Benchmark for Eu(ClO4)3 (P63/m)

Volume
- calculated, r2SCAN meta-GGA: 13.6 Å³/atom
- lab: 13.31 Å³/atom (diffraction)